Simulation summary

Task: estimate the HSE06 result for BaCuSeF (P4/nmm).
Answer: calculated VBM–CBM gap 2.6 eV
In experiments on it, the band gap is 3.0 eV (optical measurement).

Q: What does N12-SX give for a 2D slab of SnHfSe₃ (#11) (2-layer)?
A: The calculated smallest direct gap is 0.765 eV.

Q: What does GAM give for Fe5Co6Si (Immm)?
A: The density of states within about 0.4 eV of the Fermi energy is 0.572 states/eV per atom, the electron spin polarization in an energy window around E_F is -48.82 % and the largest local spin magnetic moment μ_spin is 3.009 Bohr magnetons.

Q: What does PBEsol give for Li substituting for Mg (next to 12 Mg) in Mg7Sb (Fm-3m) (1 in 28)?
A: The density of states within about 0.4 eV of the Fermi energy is 0.408 states/eV per atom.

Q: What does PBEsol give for the (110) face of VMo (#227) (d_slab = 8.6 Å)?
A: The E_surf is 3.0 J/m².

Task: estimate the PBEsol result for the (001) face of Mg₂Au₉ (#12) (d_slab = 6.2 Å).
Answer: calculated VBM–CBM gap 0.0 eV

Task: estimate the PBEsol result for IrAg₂CuAl₄ (#156) (remark: without LO-TO splitting).
Answer: highest optical phonon frequency at Γ 378 1/cm

Q: What does HISS give for a (100) film of YSc2Sb3 (about 8 Å thick ({110} on the underlying cubic axes), with Lu for the outermost Y)?
A: The calculated VBM–CBM gap is 0.0 eV.

Task: estimate the PET-MAD-S 1.6+D3(BJ) (machine-learned potential) result for As on the Se site in stannite-type Cu₂CdSnSe₄ (on 1 of 16 sublattice sites).
Answer: ΔE_sub 1.1 eV

Task: estimate the MACE-MPA-0 (machine-learned potential) result for V₂Au (#12) (remark: without LO-TO splitting).
Answer: highest optical phonon frequency at Γ 219 1/cm

Q: What does PBEsol give for the (110) face of Heusler TbPd₂Sn (d_slab = 4.7 Å)?
A: The net spin moment is 1.5 Bohr magnetons per atom.

Q: What does r2SCAN+rVV10 give for Na on the Ca site in Ca₂PdAl₃ (#194) (on 1 of 12 sublattice sites)?
A: The ΔE_sub is 1.0 eV.

Q: What does HSE06 give for Y5Ni2Bi (Fmmm)?
A: The density of states within about 0.4 eV of the Fermi energy is 0.762 states/eV per atom.

Q: What does HSE06 give for the (110) surface of Ag2Cu3F8 (C2/m) (5.1 Å film)?
A: The calculated VBM–CBM gap is 3.5 eV.

Q: What does LDA give for Ir substituting for Pd in L12 PdCu3 (Pm-3m) (1 in 8)?
A: The density of states within about 0.4 eV of the Fermi energy is 0.482 states/eV per atom.

Task: estimate the HISS result for Ni on the Al site in L12 TiAl₃ (on 1 of 24 sublattice sites).
Answer: density of states within about 0.4 eV of the Fermi energy 0.344 states/eV per atom